At the HSE06@PBE level, ordered Mg0.5Cd0.5S (space group P-4m2) (+1% biaxial strain in the (001) plane) shows a calculated smallest direct gap of 3.111 eV.
According to LDA, half-Heusler NiYSb (+1.5% uniaxial strain along [001]) has a calculated smallest direct gap of 1.270 eV.
According to HSE06@PBE, wurtzite zinc oxide (-0.75% biaxial strain in the (0001) plane) has a calculated smallest direct gap of 2.577 eV. When unstrained ZnO (adamantine, P63mc) is measured, the band gap is 3.3 eV (300 K).
According to PBE+D3, ordered CdS0.5Se0.5 (space group P-4m2) has a calculated smallest direct gap of 0.788 eV.
According to HSE06, 3C-silicon carbide (space group F-43m) has a calculated smallest direct gap of 5.750 eV. In experiments on it, the smallest direct gap is 6.0 eV (3C, 298 K).
At the LAK level, AlB2N2P (space group P3m1) (-3% biaxial strain in the (0001) plane) (remark: doubtful: the gap is so narrow that the bands may be crossed or inverted) shows a calculated smallest direct gap of 1.985 eV.
At the HSE06 level, O3-lithium cobalt oxide (-3% biaxial strain in the (10-10) plane) shows a calculated smallest direct gap of 4.370 eV.
At the HSE06 level, BN (space group F-43m) shows a calculated smallest direct gap of 10.54 eV. When BN (hexagonal (layered), P63/mmc) is measured, the smallest direct gap is 6.42 eV (film, 300 K, photocurrent excitation spectroscopy).
According to HSE06@PBE, β-magnesium arsenide (space group P-3m1) has a calculated smallest direct gap of 1.660 eV. As measured, Mg3As2 (cubic, Ia-3) has a band gap of 2.6 eV.
At the PBEsol level, tetragonal calcium tungstate shows a calculated smallest direct gap of 3.995 eV.
At the RPBE level, zinc-blende gallium arsenide shows a calculated smallest direct gap of 0.539 eV. In the lab, it shows a band gap of 1.42 eV (300 K).
According to PBEsol, bromellite (beryllium oxide) (at 6 GPa) has a calculated smallest direct gap of 7.746 eV. Experimentally, BeO (P63mc) at ambient pressure has a band gap of 10.6 eV.
At the B3LYP level, half-Heusler lithium zinc nitride shows a calculated smallest direct gap of 2.439 eV. When it is measured, the band gap is 1.91 eV (at an unstated temperature).
According to LDA, BeZn2S3 (space group P3m1) (+3% biaxial strain in the (10-10) plane) has a calculated smallest direct gap of 2.402 eV.
At the HSE06+D3(BJ) level, Au2S (space group Pn-3m) (at 4 GPa) shows a calculated smallest direct gap of 2.703 eV.
At the PBEsol level, ordered In0.5Al0.5N (space group R3m) (+0.8% biaxial strain in the (0001) plane) shows a calculated smallest direct gap of 0.820 eV. Experiment gives In0.5Al0.5N (alloy, wurtzite, P63mc) an optical gap of 2.56 eV (film, sputtered on sapphire, degenerate n-type 10^20-10^21 cm-3, Burstein-Moss shifted).
At the LDA level, GaAlN2 (space group P4/mmm) (-3% uniaxial strain along [001], other dimensions held) shows a calculated smallest direct gap of 2.217 eV.
According to WC, CaMg2Sb2 (space group P-3m1) (-1% biaxial strain in the (0001) plane) has a calculated smallest direct gap of 1.606 eV.
According to PBE0@PBE, sodium indate (space group R-3m) has a calculated smallest direct gap of 4.279 eV. As measured, it has a band gap of 3.9 eV (rhombohedral delafossite, powder, diffuse reflectance spectroscopy).
At the GLLB-SC level, HgPbO2 (space group R-3m) shows a calculated smallest direct gap of 2.934 eV.
At the PBEsol level, RhCuO2 (space group R-3m) (on the lattice of NaRhO2) shows a calculated smallest direct gap of 0.231 eV.
At the r2SCAN level, cubic diamond (carbon) (+0.8% biaxial strain in the (001) plane) shows a calculated smallest direct gap of 5.623 eV. As measured, unstrained C (diamond, Fd-3m) has a smallest direct gap of 7.02 eV (single crystal, 295 K, reflectance).
According to HSE06@PBE, zinc-blende cadmium telluride (space group F-43m) (+1.5% biaxial strain in the (001) plane) has a calculated smallest direct gap of 1.318 eV. When unstrained CdTe (F-43m) is measured, the band gap is 1.44 eV.
At the PBE0 level, CuLi2Sb (space group F-43m) (+1% uniaxial strain along [111]) shows a calculated smallest direct gap of 2.186 eV.